Computed values

compound & space group & case & functional & remark & highest optical phonon frequency at Γ [1/cm] & experiment \\
\hline
lead aluminum hafnium oxide (PbAl$_2$HfO$_6$) & R32, no. 155 & - & MACE-MPA-0 (machine-learned potential) & without LO-TO splitting & 750 & - \\
tungsten oxide (WO$_2$) & Fm$\bar{3}$m, no. 225 & 6 GPa & MACE-MPA-0 (machine-learned potential) & without LO-TO splitting & 342 & - \\
B$_2$NP & R3m, no. 160 & (0001) in-plane biaxial strain of -0.75% & GFN1-xTB (tight binding) & without LO-TO splitting & 961 & - \\
EuGe2-type BaSi$_2$ & - & (0001) in-plane biaxial strain of -4.5% & DFT-PBE & without LO-TO splitting & 460 & BaSi2 (orthorhombic, Pnma): highest zone-centre phonon 486 cm⁻¹ (film, Raman microscopy) \\
In-Bi compound InBi & Pmmn, no. 59 & (001) in-plane biaxial strain of -2% & PET-OMAD-S (machine-learned potential) & without LO-TO splitting & 136 & - \\
CdAlS2Cl & P2/m & - & DFT (LDA) & without LO-TO splitting & 474 & - \\
InTe & P63/mmc & -3.6% biaxial strain in the (0001) plane, other dimensions held & PET-OMAD-S+D3(BJ) (machine-learned potential) & without LO-TO splitting & 224 & - \\
Mg2SiO4 & I4/mmm & - & DFT-PBE & without LO-TO splitting & 853 & Mg2SiO4 (spinel, Fd-3m): highest zone-centre phonon 837 cm⁻¹ (powder, micro-Raman) \\